With DFT (PBEsol), we obtain for cubic La3Sn (Pm-3m) a lowest optical-branch frequency at the BZ center (negative for an imaginary mode) of 86.95 cm^-1.

With DFT (PBEsol), we obtain for monoclinic Sc2InAl3N6 (Cm) (-4.5% biaxial strain in the (001) plane, other dimensions held) an orientationally averaged effective hole mass (harmonic average) of 0.708 m_0, a ΔE vs. the undeformed cell of 78.57 meV atom⁻¹ and an average in-plane stress (tensile positive) of -30.81 GPa.

Calculations on orthorhombic Ga2AlNP2 (Imm2) (at 20 GPa) with PBE+D3(BJ) (remark: without LO-TO splitting) yield an ω_max(Γ) of 723 cm^-1.

Calculations on trigonal In3AlGa2P3As3 (P31m) with DFT (PBE) yield a cell volume per atom of 25 A^3/atom.

Calculations on VHfSSe3 (P3m1) (spins ferromagnetic) with PBE+D3(BJ) yield a cell volume per atom of 21 A^3/atom.

Calculations on orthorhombic TiZr2HfSi4 (Pmm2) with vdW-DF-cx yield an average DOS within approximately ±0.2 eV of the Fermi level of 0.449 states/eV per atom.

Calculations on tetragonal Ag6InSn (P4/mmm) (+1% biaxial strain in the (100) plane) with DFT (PBE) yield a cell volume per atom of 19 A^3/atom.

Calculations on tetragonal Hf2Au (I4/mmm) (+1.5% biaxial strain in the (001) plane) with optB88-vdW yield a computed electronic band gap of 0.0 eV.

With GFN1-xTB (tight binding), we obtain for GeSi13 (R3) an electron effective mass of 0.39 m_0.

With HSEsol, we obtain for orthorhombic CoNi3O4 (Cmmm) (+3% uniaxial strain along [001]) a max. atomic spin moment ms of 2.616 μ_B.

With HSE06@PBE, we obtain for monoclinic Zn4Se2STe (Pm) (+0.75% biaxial strain in the (010) plane) a computed direct band gap of 1.606 eV.

Calculations on hexagonal ScY2AlO6 (P-6m2) with HSEsol yield a computed electronic band gap of 4.8 eV.

With DFT (LDA), we obtain for trigonal PtSTe (P3m1) (at 0.5 GPa) an average DOS within approximately ±0.2 eV of the Fermi level of 0.275 states/eV per atom and a Fermi velocity averaged over the Fermi surface of 4.676 10⁵ m/s.

Calculations on rhombohedral Sc5In2N7 (R-3m) (+1.5% biaxial strain in the (0001) plane) with DFT (PBE) yield a unit-cell parameter a of 3.295 angstrom, a length of lattice vector c of 54.66 angstrom, a ρ of 5.355 g cm⁻³, an average nearest-neighbor distance ⟨dNN⟩ of 2.289 angstrom, a shortest N–X distance (X in the first shell) of 2.269 angstrom and a maximum distance from N to its first-shell neighbors of 2.351 angstrom.

Calculations on Na2Cl3 (R-3c) with DFT (PBEsol) yield a formation energy from the elements of -1.2 eV/atom.

Calculations on orthorhombic silicon carbide (Ama2) with DFT (LDA) yield a cell volume per atom of 11 A^3/atom. Experimentally, SiC (R3m) has a volume of 10.33 Å³/atom (diffraction).

With DFT (LDA), we obtain for trigonal Li2H (P-3m1) (remark: doubtful) a cell volume per atom of 11 A^3/atom.

With DFT (LDA), we obtain for tetragonal P2O2Te (I4/mmm) an average DOS within approximately ±0.2 eV of the Fermi level of 0.228 states/eV per atom.

Calculations on orthorhombic Ru2Rh (Cmcm) (-3% biaxial strain in the (100) plane) with DFT (r2SCAN) yield a cell volume per atom of 13 A^3/atom.

With GFN1-xTB (tight binding), we obtain for monoclinic Mo2CoS4 (C2/m) (-2.25% biaxial strain in the (010) plane) an average DOS within approximately ±0.2 eV of the Fermi level of 0.761 states/eV per atom, a ΔE vs. the undeformed cell of 11.23 meV atom⁻¹ and an average in-plane stress (tensile positive) of -5.091 GPa.

With DFT (PBEsol), we obtain for delafossite LuAgO2 (R-3m) a lowest optical-branch frequency at the BZ center (negative for an imaginary mode) of 78.08 cm^-1, a direction-averaged optical dielectric constant of 5.377, a static refractive index n(0) averaged over directions of 2.319 and a birefringence Δn (ne − no) of -0.092.

With DFT (LDA), we obtain for rhombohedral Li4AgCuSb2 (R3m) (remark: doubtful: it includes the strain energy of another functional's geometry) a formation energy from the elements of -0.4 eV/atom.

Calculations on rhombohedral Mo6SnS8 (R-3) (-0.8% uniaxial strain along [0001]) with DFT (PBEsol) yield a cell volume per atom of 18 A^3/atom. As measured, unstrained Mo6SnS8 (R-3) has a volume of 18.54 Å³/atom (diffraction).

With DFT (r2SCAN), we obtain for tetragonal MgLaScO4 (I4mm) a unit-cell parameter a of 3.809 angstrom, a length of lattice vector c of 11.83 angstrom, a ρ of 5.266 g cm⁻³ and an average nearest-neighbor distance ⟨dNN⟩ of 1.982 angstrom.